compound  symmetry  lab value  theory  result
NbVCN  P3m1  -  PBE  V/N 10.0 Å³ per atom
half-Heusler SnNiTi  -  Poisson's ratio = 0.271 (half-Heusler, polycrystal, hot-pressed), Debye temperature = 417 K (calorimetric, low-temperature specific heat)  PBEsol  Poisson's ratio (Voigt–Reuss–Hill average) 0.273; speed of sound (longitudinal, polycrystalline) 5.657 km s⁻¹; aggregate shear-wave velocity V$_{S}$ 3.160 km s⁻¹; Debye temperature from elastic wave velocities 408.6 K